| Compound | Symmetry | Case | Functional | Remark | Result | experiment |
|---|---|---|---|---|---|---|
| tetragonal Cd2SnSiP4 | I-4 | - | GGA-PBEsol | - | elastic constant C13 58.95 GPa; elastic constant C33 97.35 GPa; elastic constant C44 46.23 GPa; Poisson's ratio (Hill average) 0.297; longitudinal speed of sound in a polycrystal 5.139 km/s; transverse speed of sound in a polycrystal 2.763 km/s | - |
| Zn2AlGa3O8 | R-3m | - | M06-SX | - | computed smallest direct gap 5.299 eV | - |
| monoclinic Ta2NbCN2 | Pm | - | GGA-PBEsol | - | density of states within about 0.2 eV of the Fermi level 0.228 states/eV per atom; shear modulus (Hill average) 171.5 GPa; Young's modulus (Hill average) 432.9 GPa; Drude plasma energy (mean over directions) 3.642 eV; resistivity times mean free path, ρλ (mean over directions) 19.83 10⁻¹⁶ Ω m²; Poisson's ratio (Hill average) 0.262 | - |
| orthorhombic LuPdP | Amm2 | - | SOGGA | - | density of states within about 0.4 eV of the Fermi level 0.378 states/eV per atom | - |
| tetragonal FeCu2Al4 | I4/mmm | - | r²SCAN+rVV10 | - | formation energy -0.17 eV/atom | - |
| RhPtAl2 | I4/mmm | - | GGA-PBEsol | - | lowest optical phonon at the zone centre (negative if imaginary) 56.20 cm⁻¹ | - |
| tetragonal HfZr3Cu2 | P4mm | - | HSE | - | volume 19.4 Å³/atom | - |
| BaMgGe | F-43m | - | HSE | - | computed band gap 0.45 eV | - |
| monoclinic Zn2Si2PSb3 | C2 | - | HSE | - | computed band gap 1.29 eV | - |
| rhombohedral CsRhTe2 | R-3m | - | GGA-PBEsol | without LO-TO splitting | highest zone-center phonon 196 cm-1 | - |
| tetragonal Sn4CdSe5 | I4/m | - | HSE | - | computed band gap 0.25 eV | - |
| trigonal ZrHf2S3Se3 | P3m1 | - | r²SCAN+D3(BJ) | - | electron effective mass 0.62 m_e | - |
| cubic Ba2ZrPbO6 | Fm-3m | - | HSE | - | computed band gap 3.85 eV | - |
| trigonal MgPd3Au2 | P-3m1 | - | PET-OMat-S (machine-learned potential) | - | lowest optical phonon at the zone centre (negative if imaginary) 69.35 cm⁻¹ | - |
| NaBaYWO6 | F-43m | - | B1WC | - | computed smallest direct gap 3.812 eV | - |
| SrAgCuZn | R3m | - | HSE | - | formation energy -0.16 eV/atom | - |
| lonsdaleite (C) | P63/mmc | - | r²SCAN | - | density 3.526 g/cm³; mean distance to the nearest neighbour 1.537 Å; lattice constant a 2.503 Å; lattice constant c 4.169 Å; mean distance from the C site to its 4 nearest neighbours 1.543 Å | a = 2.518, c = 4.183 Å (polycrystal, XRD Rietveld refinement); C (lonsdaleite, P63/mmc): density 3.51 g/cm³ |
| tetragonal Ti2Pt2NiCuZn2 | P-4m2 | - | r²SCAN | doubtful: the k-mesh, or the interpolation on it, may be too coarse | lattice constant a 4.272 Å; lattice constant c 6.101 Å | - |
| rhombohedral BeCdSSe | R3m | - | mBJ | - | electron effective mass 0.25 m_e | - |
| monoclinic Ga2Te2S3 | C2/m | - | LDA | doubtful | hole mass (harmonic mean over directions) 0.172 m_e | - |
| Mg3N2 | P63/mmc | +3% biaxial strain in the (0001) plane | SCAN+rVV10 | - | computed band gap 1.78 eV | unstrained Mg3N2 (Ia-3): band gap 2.8 eV |
| cubic MgPdCuGa | F-43m | - | BLYP | - | lowest optical phonon at the zone centre (negative if imaginary) 91.60 cm⁻¹ | - |
| orthorhombic PNS | I212121 | - | LDA | - | formation energy -0.33 eV/atom | - |
| chalcopyrite copper aluminium ditelluride | - | (100) biaxial strain, ε_∥ = +3%, ε_⊥ = 0 | HSE | - | computed smallest direct gap 1.938 eV; energy relative to the unstrained cell 16.84 meV/atom; mean in-plane stress, positive in tension 3.036 GPa | unstrained CuAlTe2 (I-42d): band gap 2.06 eV (approximate) |
| tetragonal NbRuNiAl | I-4m2 | at p = 6 GPa | MVS | - | density of states within about 0.2 eV of the Fermi level 0.640 states/eV per atom; mean Fermi velocity 2.434 10⁵ m/s | - |
| WPtAg | P4/nmm | -1.2% biaxial strain in the (001) plane | HSEsol | - | computed band gap 0.00 eV | - |
| hexagonal BaAuIn | P-6m2 | - | LDA | - | density of states within about 0.2 eV of the Fermi level 0.618 states/eV per atom; mean Fermi velocity 5.592 10⁵ m/s; shear modulus (Hill average) 17.51 GPa; Young's modulus (Hill average) 46.84 GPa; elastic constant C11 92.94 GPa; elastic constant C12 60.13 GPa | - |
| tetragonal Nb3Te2 | I4/mmm | biaxial ε_∥ = +2%, (001) plane | r²SCAN+D3(BJ) | - | density of states within about 0.2 eV of the Fermi level 0.505 states/eV per atom; mean in-plane stress, positive in tension 5.188 GPa | - |
| gamma-gallium monoselenide | R3m | uniaxial [1-100] strain of +2%, laterally clamped | rVV10 | without LO-TO splitting | highest zone-center phonon 282 cm-1 | unstrained GaSe (γ, R3m): highest zone-centre phonon 307.4 cm⁻¹ (single crystal, 298 K, A1 mode, Raman scattering) |
| hexagonal TiZrWN3 | P-6 | - | AM05 | - | density of states within about 0.2 eV of the Fermi level 0.530 states/eV per atom | - |
| Zr3CuZn2 | P4/mmm | - | GGA-PBEsol | - | bulk modulus 121 GPa | - |
| CdCN2 | R-3m | -0.5% biaxial strain in the (0001) plane | r²SCAN | - | lattice constant a 3.530 Å; lattice constant c 14.59 Å; density 4.823 g/cm³; mean distance to the nearest neighbour 1.512 Å; shortest distance from N to its first shell of neighbours 1.227 Å; longest distance from N to its first shell of neighbours 1.227 Å | unstrained CdCN2 (R-3m): a = 3.532, c = 14.555 Å (diffraction) |